Simulation summary

PET-OMat-S (machine-learned potential) predicts that Hf2Ti2VSi3 (Pm) has a volume of 16.5 Å³/atom. vdW-DF2 gives rock-salt LaSb (ε_biax = +1% in the (001) plane) a volume of 38.9 Å³/atom. When unstrained LaSb (Fm-3m) is measured, the volume is 34.17 Å³/atom (diffraction). PBE+U predicts that Na4VFe3O8 (C2/m) has a volume of 11.0 Å³/atom. MACE-MPA-0 (machine-learned potential) predicts that PbBi5 (P-62m) (at 4.5 GPa) has a volume of 29.4 Å³/atom. MACE-MPA-0+D3(BJ) (machine-learned potential) gives Ag2ScAlO4 (P-6m2) a volume of 12.5 Å³/atom. SevenNet-l3i5 (machine-learned potential) gives Mg3NiSi2O8 (Pmc2_1) a volume of 10.6 Å³/atom. r2SCAN predicts that low quartz (SiO2) (ε_biax = +0.5% in the (0001) plane) has a volume of 12.8 Å³/atom. In the lab, unstrained SiO2 (P3221) shows a volume of 12.56 Å³/atom (diffraction). MACE-MPA-0 (machine-learned potential) predicts that Al2NiAg (R3m) has a volume of 15.0 Å³/atom. PET-MAD-S 1.6 (machine-learned potential) gives InB4N5 (R3m) a volume of 7.5 Å³/atom. r2SCAN gives CoPdSi2 (P2_1) (ε_biax = +2% in the (100) plane) a volume of 12.4 Å³/atom. PBEsol gives HfTiO4 (I41/amd) a volume of 12.0 Å³/atom. PBE gives V6Mn16Rh7 (Fm-3m) a volume of 14.8 Å³/atom. PBE gives MoW2N3 (I4/mmm) (at 2 GPa) a volume of 10.3 Å³/atom. PET-OMAD-S (machine-learned potential) gives ordered Sn0.25Si0.75 (R3m) (ε_biax = -0.75% in the (0001) plane) a volume of 23.0 Å³/atom. SevenNet-0 (machine-learned potential) gives BiRuO3 (R3m) (remark: doubtful: it relaxed to a cell whose proportions differ from the given one's by over 8%) a volume of 13.8 Å³/atom. optB86b-vdW predicts that antiperovskite Ca3SnO (Pm-3m) (ε_biax = -0.75% in the (001) plane) has a volume of 21.8 Å³/atom. As measured, unstrained Ca3SnO (Pm-3m) has a volume of 22.59 Å³/atom (diffraction).